Calculated properties

Task: estimate the GGA-PBEsol result for monoclinic NaOH [P21/m] (-2% biaxial strain in the (001) plane) (remark: without LO-TO splitting).
Answer: highest Γ-point phonon frequency 3675 cm^-1

Task: estimate the SCAN result for hexagonal-diamond germanium (remark: doubtful: the k-mesh, or the interpolation on it, may be too coarse; without LO-TO splitting).
Answer: highest Γ-point phonon frequency 295 cm^-1
Experimentally, it has a highest zone-centre phonon of 299 cm⁻¹ (4-layer polytype, powder, Raman).

Q: What does SevenNet-0 (machine-learned potential) give for trigonal NaLiGe4O6 [P-3m1] (remark: without LO-TO splitting)?
A: The highest Γ-point phonon frequency is 570 cm^-1.

Task: estimate the SevenNet-0+D3(BJ) (machine-learned potential) result for tetragonal HfZrGe2O8 [I-4m2] (remark: without LO-TO splitting).
Answer: highest Γ-point phonon frequency 863 cm^-1

Task: estimate the MACE-MPA-0 (machine-learned potential) result for CoAuZn3 [P3m1] (remark: without LO-TO splitting).
Answer: highest Γ-point phonon frequency 220 cm^-1

Q: What does MACE-MPA-0 (machine-learned potential) give for monoclinic Cu2InGaO4 [C2/m] (remark: without LO-TO splitting)?
A: The highest Γ-point phonon frequency is 611 cm^-1.

Task: estimate the GGA-PBEsol result for rhombohedral GaAlSb2 [R3m] ((0001)-plane biaxial strain: +2.4%) (remark: without LO-TO splitting).
Answer: highest Γ-point phonon frequency 311 cm^-1

Task: estimate the PET-MAD-S 1.6 (machine-learned potential) result for monoclinic SrCuF3 [P2/m] (remark: doubtful: it relaxed to a cell whose proportions differ from the given one's by over 8%; without LO-TO splitting).
Answer: highest Γ-point phonon frequency 571 cm^-1

Task: estimate the PET-MAD-S 1.6 (machine-learned potential) result for rhombohedral In2Ga2As3F3 [R3] (remark: without LO-TO splitting).
Answer: highest Γ-point phonon frequency 290 cm^-1

Q: What does GGA-PBEsol give for rhombohedral K2ClBr [R-3m] (+2.25% (0001) biaxial strain, out-of-plane dimension fixed) (remark: without LO-TO splitting)?
A: The highest Γ-point phonon frequency is 140 cm^-1.

Task: estimate the MACE-MPA-0 (machine-learned potential) result for monoclinic SnGe4C [P2_1] (remark: without LO-TO splitting).
Answer: highest Γ-point phonon frequency 472 cm^-1

Task: estimate the DFT-LDA result for GeBi2Te4 [R-3m] (remark: without LO-TO splitting).
Answer: highest Γ-point phonon frequency 153 cm^-1
When it is measured, the highest zone-centre phonon is 152 cm⁻¹ (single crystal, 300 K, Raman scattering).

Task: estimate the GGA-PBEsol result for GeSiO4 [Cmmm] (-2.4% uniaxial strain along [001]) (remark: without LO-TO splitting).
Answer: highest Γ-point phonon frequency 878 cm^-1

Task: estimate the MACE-MPA-0 (machine-learned potential) result for Y2PTe2O [P-3m1] (remark: without LO-TO splitting).
Answer: highest Γ-point phonon frequency 240 cm^-1

Task: estimate the optB88-vdW result for W2MoSi6 [C222] (-1% uniaxial strain along [001]) (remark: without LO-TO splitting).
Answer: highest Γ-point phonon frequency 412 cm^-1

Q: What does PW91 give for zinc-blende gallium phosphide ((110)-plane biaxial strain: +2%) (remark: without LO-TO splitting)?
A: The highest Γ-point phonon frequency is 346 cm^-1.
In the lab, unstrained GaP (zincblende, F-43m) shows a highest zone-centre phonon of 365 cm⁻¹ (quoted experimental phonon frequency).